## NpF₃ [P6₃/mmc]
r2SCAN+rVV10 results
volume: 13.2 Å³ per atom

## CaTa2O6 [Pnma]
r²SCAN results
volume: 12.4 Å³ per atom
experimental value: volume = 12.41 Å³/atom (diffraction)

## RbRuBr6 [R-3m]
r2SCAN+rVV10 results
volume: 30.8 Å³ per atom

## filled β-Mn-type Ni₂Mo₃N
r²SCAN results
volume: 12.0 Å³ per atom
experimental value: volume = 12.17 Å³/atom (diffraction)

## pyrite-type SiO₂
r²SCAN results
volume: 7.3 Å³ per atom
experimental value: SiO2 (P3121): volume = 12.56 Å³/atom (diffraction)

## CaHBO₃ [P2₁]
r2SCAN+rVV10 results
volume: 10.5 Å³ per atom
experimental value: CaHBO3 (P21/c): volume = 10.61 Å³/atom (diffraction)

## Th2ReOs3 [R-3m]
r²SCAN results
volume: 19.2 Å³ per atom

## TaCu₂PN₄ [I-4]
r2SCAN+rVV10 results
volume: 10.9 Å³ per atom

## FeV [P4mm]
r²SCAN results
volume: 12.7 Å³ per atom
experimental value: FeV (Pm-3m): volume = 12.32 Å³/atom (diffraction)

## GaH₆B [P2₁]
r2SCAN+D4 results
volume: 9.9 Å³ per atom

## AlHg₂Br₄ [P-1]
r2SCAN+D4 results
volume: 31.6 Å³ per atom

## FeAgSe₂ [R3m]
r2SCAN+rVV10 results
volume: 23.8 Å³ per atom

## GaCdRh₄Ba₂ [P-3m1]
r2SCAN+rVV10 results
volume: 24.4 Å³ per atom

## ZrInS₂ [P6₃/mmc]
r²SCAN results
volume: 23.7 Å³ per atom

## NaOH [P2₁/m]
r2SCAN+rVV10 results
volume: 9.7 Å³ per atom
experimental value: volume = 10.98 Å³/atom (diffraction)

## InPtTh [Pnma]
r²SCAN results
volume: 23.5 Å³ per atom

## BiZnK [P6₃/mmc]
r²SCAN results
volume: 33.6 Å³ per atom

## Nb₃O₇ [I-4m2]
PBEsol results
volume: 13.5 Å³ per atom

## SnFe₂MnCo₂O₈ [C2/m]
r2SCAN+U results
volume: 11.5 Å³ per atom

## NbScRa₂O₆ [I4/mmm]
r²SCAN results
volume: 14.5 Å³ per atom

## UFe₂O₆ [P4₂/mnm]
r²SCAN results
volume: 11.6 Å³ per atom

## TaTiRbO₅ [P2₁/m]
r²SCAN results
volume: 15.6 Å³ per atom

## Ga₂Ir₃Sr [P6/mmm]
PBEsol results
volume: 17.5 Å³ per atom

## ZnPH [Pmn2₁]
r²SCAN results
volume: 17.9 Å³ per atom